NiV2Se4 in C2/m was studied in HSE06 hybrid DFT, where its computed band gap equals 0.00 eV.
BaCuSe2 in P4/nmm was studied in HSE06 hybrid DFT, where its computed band gap equals 0.00 eV.
Within r2SCAN meta-GGA, the Y2IrNi(0 1 0) surface in Amm2 (thickness t = 5.8 Å) is found to have a computed band gap of 0.00 eV.
Within HSE06 hybrid DFT, Zn4SSe2Te in Amm2 is found to have a computed band gap of 1.74 eV.
the MgZrPd2(1 1 0) surface in Fm-3m (thickness t = 11.4 Å) was studied in DFT-LDA, where its computed band gap equals 0.00 eV.
Within HSE06 hybrid DFT, the Ti3Ru4Al(1 0 0) surface in I4/mmm (thickness t = 8.6 Å) is found to have a computed band gap of 0.00 eV.
Ru4Rh in P-3m1 was studied in HSE06 hybrid DFT, where its computed band gap equals 0.00 eV.
MnFeCo3PtNi2 in P2/m was studied in AM05, where its computed band gap equals 0.00 eV.
Within DFT-LDA, Cd5HgO6 in C2/m is found to have a computed band gap of 0.00 eV.
the strontium pyroniobate(1 1 0) surface in C2/m (thickness t = 5.6 Å) was studied in HSE03, where its computed band gap equals 5.19 eV. In the lab, bulk Sr2Nb2O7 (layered perovskite, Cmc21) shows a band gap of 3.9 eV.
MgLa2Al in P4/mmm was studied in vdW-DF-cx, where its computed band gap equals 0.00 eV.
A (110) film of TiAg2Al (about 8 Å thick, with W for the outermost Ti) was studied in WC, where its computed band gap equals 0.00 eV.
Zn5HgS6 in P1 was studied in HSE06+D3(BJ), where its computed band gap equals 2.03 eV.
the Co3Ni(1 1 1) surface in Pm-3m (thickness t = 6.0 Å) was studied in HSE06 hybrid DFT, where its computed band gap equals 0.00 eV.
the indium monobismuthide(0 1 0) surface in Pmmn (thickness t = 14.1 Å) was studied in r2SCAN meta-GGA, where its computed band gap equals 0.00 eV.
Within HISS, Sr2ScZrO6 in P21/c is found to have a computed band gap of 0.00 eV.
the La2NiGa6(1 1 1) surface in Fm-3m (thickness t = 20.4 Å) was studied in HSE06 hybrid DFT, where its computed band gap equals 0.00 eV.
Within DFT-LDA, ytterbium dodecaboride in Fm-3m (remark: 4f levels left out) is found to have a computed band gap of 0.00 eV. In the lab, it shows a band gap of 0.01 eV (cubic UB12-type, high-resolution photoemission spectroscopy).
Within HSE06 hybrid DFT, CuCd2GaS4 in Cm is found to have a computed band gap of 1.11 eV.
Within HSE06 hybrid DFT, Sn2PtSe6 in C2/m is found to have a computed band gap of 1.05 eV.
Within PBEsol+DMFT, the Sc3Ru3Ge2Si(10-10) surface in P-62m (thickness t = 12.0 Å) is found to have a computed band gap of 0.00 eV.
CrRu5 in Amm2 was studied in DFT (PBEsol), where its computed band gap equals 0.00 eV.
Within HISS, the Zr2Ni2GeSb(1 1 0) surface in I-42d (thickness t = 8.4 Å) is found to have a computed band gap of 0.00 eV.
Within HSE03, Ru2PtNiAl4 in R-3m is found to have a computed band gap of 0.00 eV.